DFT results

At the r²SCAN level, tellurium dioxide (TeO2) (P4_12_12, tetragonal) shows an electronic contribution to the dielectric constant from r2SCAN of 3.99. Experimentally, TeO2 (alpha, tetragonal paratellurite, P41212) has an electronic permittivity of 5.38 (single crystal, along c, 300 K, FT-IR reflectance). At the r²SCAN level, CsAgBr2 (Cmcm, orthorhombic) shows an electronic contribution to the dielectric constant from r2SCAN of 3.38. At the r²SCAN level, ordered In0.5Ga0.5Se (R3m, rhombohedral) shows an electronic contribution to the dielectric constant from r2SCAN of 7.12. At the r²SCAN level, ordered Hf0.5Zr0.5SeS (P3m1, trigonal) shows an electronic contribution to the dielectric constant from r2SCAN of 9.11.